DFT results

At the hybrid DFT (HSE06) level, a neutral Zn antisite on the Te site in Zn2SeTe in R3m (supercell of 28 atoms) shows a calculated widest gap near the Fermi level of 1.137 eV and a calculated gap between filled and empty levels of 0.801 eV. When undoped ZnSe0.5Te0.5 (alloy, F-43m) is measured, the band gap is 2.12 eV.

According to hybrid DFT (HSE06), P substituting for N (5-fold site) in CsLi2H6N3 in Cmcm (1 in 12) has a calculated widest gap near the Fermi level of 3.542 eV and a calculated gap between filled and empty levels of 3.542 eV.

According to hybrid DFT (HSE06), Zn4NiP7 in P1 (far pair) has a calculated widest gap near the Fermi level of 0.605 eV and a calculated gap between filled and empty levels of 0.605 eV.

According to r²SCAN0, a neutral O vacancy (4-fold site) in CdVO3 in Pnma (40-atom cell) has a calculated widest gap near the Fermi level of 3.544 eV, a calculated gap between filled and empty levels of 3.544 eV, a net spin moment of the cell of 8 μB and a largest spin moment on one atom of 0.819 μB.

At the DD-RSH-CAM level, delafossite ScCuO2 in R-3m shows a calculated widest gap near the Fermi level of 4.642 eV and a calculated gap between filled and empty levels of 4.642 eV. In the lab, it shows an optical gap of 3.88 eV (3-layer polytype, powder, UV-vis absorption spectra).

At the DFT (r2SCAN) level, Al8AsSb7 in P3m1 shows a calculated widest gap near the Fermi level of 0.675 eV and a calculated gap between filled and empty levels of 0.675 eV.

According to hybrid DFT (HSE06), a 2D sheet of InAlSe3 has a calculated widest gap near the Fermi level of 1.900 eV and a calculated gap between filled and empty levels of 1.900 eV.

According to M08-SO, a neutral vacant Fe site in Sr2RuFeO6 in C2/m (supercell of 40 atoms) (remark: doubtful) has a calculated widest gap near the Fermi level of 2.337 eV and a calculated gap between filled and empty levels of 2.337 eV.

According to DFT (r2SCAN), Br substituting for Te (site 2 of 6) in Be3CdZn2Te6 in P3m1 (1 in 24) (remark: doubtful: the moment doesn't fit the electron count, so bands are partly filled on this k-mesh) has a calculated widest gap near the Fermi level of 0.876 eV and a calculated gap between filled and empty levels of 0.000 eV.

According to DFT (LDA), Li2CdGeO4 in Pmn21 has a calculated widest gap near the Fermi level of 2.388 eV and a calculated gap between filled and empty levels of 2.388 eV.

According to AM05+U+SOC, spinel Mg2GeO4 has a calculated widest gap near the Fermi level of 3.412 eV and a calculated gap between filled and empty levels of 3.412 eV. Experimentally, Mg2GeO4 (spinel, Fd-3m) has an optical gap of 5.1 eV (film, spectroscopic ellipsometry).

At the hybrid DFT (HSE06) level, a neutral Mn antisite on the Cl site in a sheet of CaMnCl6 (supercell of 32 atoms) (remark: doubtful: a label or description may not fit the structure that was computed) shows a calculated widest gap near the Fermi level of 1.272 eV, a calculated gap between filled and empty levels of 1.272 eV, a net spin moment of the cell of 20 μB and a largest spin moment on one atom of 4.265 μB.

At the vdW-DF-C09 level, Ge incorporated on the As sublattice (site 3 of 3) in Ga8P5As3 in P1 (on 1 of 6 sublattice sites) shows a calculated widest gap near the Fermi level of 0.901 eV and a calculated gap between filled and empty levels of 0.000 eV.

At the hybrid DFT (HSE06) level, a neutral Ca vacancy in Ca2NI in P63/mmc (32-atom cell) shows a calculated widest gap near the Fermi level of 1.854 eV, a calculated gap between filled and empty levels of 0.157 eV, a net spin moment of the cell of 2 μB and a largest spin moment on one atom of 0.439 μB.

According to HSE12s, Zr incorporated on the Sn sublattice (6-fold site) in Sn2GeSi3N8 in R3m (on 1 of 4 sublattice sites) has a calculated widest gap near the Fermi level of 3.126 eV and a calculated gap between filled and empty levels of 3.126 eV.

At the hybrid DFT (HSE06) level, RbLiZnO2 in I-4m2 shows a calculated widest gap near the Fermi level of 3.928 eV and a calculated gap between filled and empty levels of 3.928 eV.

At the TASK level, a sheet of LiSnBr3 shows a calculated widest gap near the Fermi level of 4.143 eV and a calculated gap between filled and empty levels of 4.143 eV.

At the hybrid DFT (HSE06) level, Pb4SeTe3 in P-1 shows a calculated widest gap near the Fermi level of 1.117 eV and a calculated gap between filled and empty levels of 1.117 eV.

At the evGW0@r²SCAN level, Y3MnAlPS6 in P1 (short dopant–dopant distance) (remark: not the ground state) shows a calculated widest gap near the Fermi level of 0.891 eV and a calculated gap between filled and empty levels of 0.891 eV.

At the hybrid DFT (HSE06) level, a neutral Ru self-interstitial in K4RuN6O12 in R-3 (supercell of 46 atoms) shows a calculated widest gap near the Fermi level of 2.252 eV and a calculated gap between filled and empty levels of 2.252 eV.

At the DFT (r2SCAN) level, a neutral Cd-on-Mg antisite in Mg2CdZn2O5 in R-3m (40-atom cell) shows a calculated widest gap near the Fermi level of 1.686 eV and a calculated gap between filled and empty levels of 1.686 eV.

At the hybrid DFT (HSE06) level, In substituting for Cd (next to 2 S and 2 Se) in Cd5ZnS4Se2 in Pmm2 (1 in 20) shows a calculated widest gap near the Fermi level of 1.690 eV and a calculated gap between filled and empty levels of 0.000 eV.

At the rMGGAC level, SrLa2O4 in Fd-3m shows a calculated widest gap near the Fermi level of 4.541 eV and a calculated gap between filled and empty levels of 4.541 eV.

At the r²SCAN0 level, Bi2Sb2SeTe5 in C2/m shows a calculated widest gap near the Fermi level of 0.934 eV and a calculated gap between filled and empty levels of 0.934 eV.

At the AK13 level, Ta incorporated on the Hf sublattice in Hf2Pt2AlSb in Fdd2 (on 1 of 8 sublattice sites) shows a calculated widest gap near the Fermi level of 1.264 eV and a calculated gap between filled and empty levels of 0.000 eV.

At the hybrid DFT (HSE06) level, a neutral vacant In site (site 5 of 7) in In7AlP4As4 in Pm (supercell of 32 atoms) shows a calculated widest gap near the Fermi level of 0.823 eV.

According to hybrid DFT (HSE06), Hg incorporated on the Al sublattice (site 3 of 7) in Al7As2Sb5 in R3m (on 1 of 21 sublattice sites) (remark: doubtful: the cell isn't fully relaxed) has a calculated widest gap near the Fermi level of 1.084 eV and a calculated gap between filled and empty levels of 0.000 eV.

According to hybrid DFT (HSE06), Sc substituting for Cu in MgCu2SiS4 in Pmn21 (1 in 8) has a calculated widest gap near the Fermi level of 1.948 eV, a calculated gap between filled and empty levels of 0.268 eV, a net spin moment of the cell of 2 μB and a largest spin moment on one atom of 0.686 μB. When undoped MgCu2SiS4 (Pmn21) is measured, the band gap is 3.2 eV (powder, UV/Vis/NIR diffuse reflectance).

At the hybrid DFT (HSE06) level, a neutral vacant Cu site in a sheet of CuAsO2 (supercell of 32 atoms) shows a calculated widest gap near the Fermi level of 3.318 eV and a calculated gap between filled and empty levels of 0.000 eV.

At the LC-ωPBE level, fergusonite LuTaO4 in C2/c shows a calculated widest gap near the Fermi level of 11.38 eV and a calculated gap between filled and empty levels of 11.38 eV.

According to DD-r²SCANH, a neutral P antisite on the As site (site 2 of 3) in Ga6PAs5 in P-4m2 (supercell of 24 atoms) has a calculated widest gap near the Fermi level of 1.483 eV and a calculated gap between filled and empty levels of 1.483 eV.

According to hybrid DFT (HSE06), Ga substituting for Ge in CuInGeO4 in Cc (1 in 4) has a calculated widest gap near the Fermi level of 0.217 eV, a calculated gap between filled and empty levels of 0.167 eV, a net spin moment of the cell of 1 μB and a largest spin moment on one atom of 0.596 μB.